crystal & symmetry & case & theory & result & measured \\
\hline
zinc-blende CaTe & - & - & r²SCAN+rVV10 & net spin moment 0.00 μB/atom & - \\
U3As2N3 & P3m1 & - & r²SCAN & calculated energy band gap 0.00 eV & - \\
CdAu & P213 & - & r²SCAN & net spin moment 0.00 μB/atom & - \\
AcBC2N2 & P-1 & - & r²SCAN & mean atomic volume 15.7 A^3/atom & - \\
YOCl & Pmmn & - & r²SCAN+D4 & mass per unit volume 3.54 g cm⁻³ & - \\
Be2P2O7 & C2 & - & r²SCAN+rVV10 & enthalpy of formation -2.65 eV/atom & - \\
SbSiTe3 & R-3 & - & r²SCAN+rVV10 & mean atomic volume 32.6 A^3/atom & - \\
W2NbKSe6 & P-62m & - & r²SCAN+rVV10 & net spin moment 0.00 μB/atom & - \\
Ni2O3 & R-3 & - & r²SCAN+U & mass per unit volume 6.04 g cm⁻³; signed distance to the hull of all other phases (positive above) 29 meV atom⁻¹ & Ni2O3 (phase not stated): density 4.83 g/cm³ \\
MoO3 & P31m & - & r²SCAN+rVV10 & compression modulus 100 GPa & - \\
K4SeS2 & R-3m & - & r²SCAN & enthalpy of formation -1.14 eV/atom & - \\
RbGeH3 & P21/m & - & HSE & calculated smallest direct gap 3.32 eV & - \\
Fe2Rb5O3Br5 & R-3m & - & r²SCAN+rVV10 & enthalpy of formation -1.77 eV/atom & - \\
CsGeBr3 & Pmn21 & - & r²SCAN+rVV10 & calculated energy band gap 3.62 eV & - \\
RhCoFeSi & F-43m & - & r²SCAN & mass per unit volume 8.39 g cm⁻³; signed distance to the hull of all other phases (positive above) 107 meV atom⁻¹; atomisation energy per atom 5.31 eV/atom; total density of states (TDOS) at EF 0.66 per eV per atom & - \\
alabandite (MnS) & - & - & GGA-PBE & compression modulus 77 GPa & bulk modulus 81 GPa (alabandite, XRD under pressure) \\
AlInS3 & R3m & - & HSE & calculated energy band gap 2.52 eV & - \\
AcNbO4 & I41/a & - & r²SCAN & energy released on reacting with solid Si 1.26 eV per Si atom; weight gain in the first step of silicon uptake 9.5 % & - \\
HgRb2GeTe4 & I-42m & - & r²SCAN+rVV10 & net spin moment 0.00 μB/atom & - \\
PdNaKC2 & P21/m & - & r²SCAN & shear modulus 18 GPa; modulus of elasticity 48 GPa & - \\
Li2SiF6 & P42/m & - & HSE & net spin moment 0.00 μB/atom & - \\
TiMnAs & P-62m & - & r²SCAN & mean atomic volume 14.7 A^3/atom & - \\
Fr2SiS3 & P42/m & - & r²SCANh & calculated smallest direct gap 3.64 eV; mass per unit volume 4.22 g cm⁻³; signed distance to the hull of all other phases (positive above) 25 meV atom⁻¹ & - \\
Ag5TlS3 & P63/mcm & - & HSE & calculated smallest direct gap 1.20 eV; mass per unit volume 6.53 g cm⁻³; signed distance to the hull of all other phases (positive above) -14 meV atom⁻¹ & - \\
Pb2CdF6 & P-3m1 & - & HSE & calculated energy band gap 5.02 eV & - \\
AlCo3Sc2 & R32 & - & r²SCAN & mean atomic volume 14.6 A^3/atom & - \\
rhombohedral Cr2S3 & - & - & HSE & calculated smallest direct gap 1.39 eV & band gap 0.98 eV (powder, UV-Vis absorption) \\
InCoAc2O6 & Fm-3m & spin polarisation off & r²SCAN+U & compression modulus 184 GPa & - \\
YHoO3 & R32 & - & optB86b-vdW & mass per unit volume 6.97 g cm⁻³; signed distance to the hull of all other phases (positive above) 44 meV atom⁻¹ & - \\
V2Fe2O5F3 & Pm & - & r²SCAN+U & signed distance to the hull of all other phases (positive above) 27 meV atom⁻¹ & - \\
CrGd2O6 & I-42m & - & r²SCAN & mean atomic volume 14.0 A^3/atom & - \\
Pt5GeSi & P4/mmm & - & r²SCAN & mass per unit volume 16.67 g cm⁻³; atomisation energy per atom 5.74 eV/atom; total density of states (TDOS) at EF 0.12 per eV per atom & - \\